DFT results

| compound | space group | system | theory | remark | result | expt. |
|---|---|---|---|---|---|---|
| K$_{4}$CdP$_{2}$ | R$\bar{3}$m | - | HSE06@PBE | - | theoretical E$_{g}$^dir 1.624 eV | - |
| RbK₄CuO₂S | P4/mmm, tetragonal | - | PBEsol | doubtful | static ε$_{r}$ 9.4 | - |
| SrZn$_{2}$GeP | I4mm | - | r²SCAN | - | density of states within about 0.2 eV of the Fermi energy 0.185 states/eV per atom; free-carrier plasma energy averaged over all directions 4.131 eV; free-carrier plasma energy in the ab plane 5.010 eV; Drude plasma energy ħω_p along the c axis 0.999 eV; product of resistivity and electron mean free path, averaged over directions 27.29 10⁻¹⁶ Ω m²; basal-plane ρλ 18.90 10⁻¹⁶ Ω m² | - |
| Zr3VRu4 | Im-3m | - | HISS | - | density of states within about 0.4 eV of the Fermi energy 0.209 states/eV per atom; spin polarization near E$_{F}$ 2.75 %; maximum zone-centre vibrational frequency of the computational cell 262.0 cm-1; largest local magnetic moment (spin contribution) 1.978 Bohr magnetons; VRu–ZrRu mixing energy (Pm$\bar{3}$m endmembers as reference) -81.13 meV atom⁻¹ | - |
| CuAgB$_{2}$S$_{4}$ | I$\bar{4}$ | +1.2% isotropic strain within the (100) plane | HSE06 | without LO-TO splitting | highest optical phonon frequency at Γ 670 cm-1 | - |
| LaPt$_{2}$Al$_{2}$ | P4/mmm | cell parameters taken from LaPt$_{2}$Zn$_{2}$ | r²SCAN | - | density of states within about 0.2 eV of the Fermi energy 0.574 states/eV per atom; free-carrier plasma energy averaged over all directions 5.938 eV; free-carrier plasma energy in the ab plane 6.814 eV; Drude plasma energy ħω_p along the c axis 3.594 eV; product of resistivity and electron mean free path, averaged over directions 9.723 10⁻¹⁶ Ω m²; basal-plane ρλ 7.592 10⁻¹⁶ Ω m² | - |
| TiPd2In | Fm-3m | - | r2SCAN+SOC | - | density of states within about 0.2 eV of the Fermi energy 0.794 states/eV per atom | - |
| KBaSeBr | P4/mmm | - | PBEsol | doubtful | hole effective mass (harmonic mean over directions) 0.492 m0 | - |
| Hf$_{4}$TiS$_{6}$Se$_{4}$ | P3m1 | +0.5% axial strain in the [1$\bar{1}$00] direction | r2SCAN+D3(BJ) | - | softest optical mode frequency at q = 0 (negative if unstable) 12.91 cm-1 | - |
| ST12 elemental silicon | - | - | TASK | - | theoretical band gap E$_{g}$ 1.64 eV | Si (diamond cubic, Fd-3m): band gap = 1.1 eV |
| La$_{2}$InCuSi$_{2}$ | P$\bar{6}$m2 | - | r²SCAN | - | atomic volume 23.7 Å³/atom | - |
| BaS3 | C2/m | - | r²SCAN | - | atomic volume 24.9 Å³/atom | BaS3 (P21212): volume = 24.16 Å³/atom (diffraction) |